In experiments on Cu2SnS3 (Cc), the formation enthalpy is -264 kJ/mol (from its formation enthalpy from sulphides). When mohite (dicopper tin trisulfide) is calculated with r2SCAN+rVV10, the ΔHf is -0.43 eV atom⁻¹. When Mg2Si5N8 in Cc is calculated with r2SCAN+rVV10, the ΔHf is -1.32 eV atom⁻¹. When TlFeO3 in Pnma is calculated with r2SCAN+U, the largest altermagnetic splitting between spin-up and spin-down bands is 0.20 eV, the average altermagnetic spin splitting is 0.024 eV and the energy gain of the most stable altermagnetic configuration over the lowest non-altermagnetic one is 23.3 meV per magnetic atom. We ran PBEsol+DMFT at 600 K with a fixed double counting on hexagonal MnNiGa and found that its magnetic-ion share of the DMFT DOS at the gap edge where that share is smaller (0 if gapless or if a wide band sets the gap) is 0.00 %. We ran r²SCAN on a (0001) slab of Mn-Al compound MnAl₅ in R3̄c, rhombohedral and found that its γ_surf is 0.95 J m-2. When YMnB4 in Pbam is calculated with r²SCAN, the mass density is 5.33 g/cc, the energy relative to competing phases is -57 meV/atom, the atomisation energy per atom is 6.01 eV atom⁻¹ and the DOS at the Fermi level is 0.26 per eV per atom. When the lanthanum niobium nitride La₃Nb₂N₆ in I4/mmm, tetragonal is calculated with r²SCAN, the ΔHf is -1.56 eV atom⁻¹. When a (114) slab of Sc-Ni-Ga compound Sc₃Ni₃Ga in Cmcm, orthorhombic (NSP calculation) is calculated with r²SCAN, the vacuum work function is 3.82 eV. We ran r²SCAN on Fe3Co4Ga in Im-3m and found that its ΔHf is -0.22 eV atom⁻¹. We ran r2SCAN+U on the strontium lead titanium oxide SrPbTi₂O₆ in Amm2, orthorhombic and found that its shear modulus μ is 70 GPa and its Young's modulus is 174 GPa. Experimentally, Ga2AlN3 (alloy, P63mc) has a band gap of 4.09 eV (film, photoluminescence peak). When the gallium aluminum nitride Ga₂AlN₃ in Cmc2₁, orthorhombic is calculated with evGW0, the calculated band gap Eg is 4.60 eV. We ran r2SCANh on PZT 40/60 in Pmm2, orthorhombic and found that its volume is 13.6 Å3/atom. We ran r²SCAN on a (0001) slab of Nb-Mn-Ni compound Nb₂Mn₃Ni in P6₃/mmc, hexagonal and found that its vacuum work function is 3.61 eV. When the strontium tungsten nitride SrWN₃ in P1, triclinic is calculated with r²SCAN, the ΔHf is -0.82 eV atom⁻¹. We ran r²SCAN on the scandium vanadium oxide Sc₂V₃O₈ in C2/m, monoclinic and found that its net spin moment is 0.00 μ_B/atom. We ran derived from diffusion Monte Carlo on cohesion (with LDA's fixed nodes) and from the RPA on formation and cohesion (on r2SCAN's orbitals) on barium magnesium disilicate in P4̄2₁m, tetragonal and found that its RPA underestimation of the cohesive energy is 0.25 eV atom⁻¹.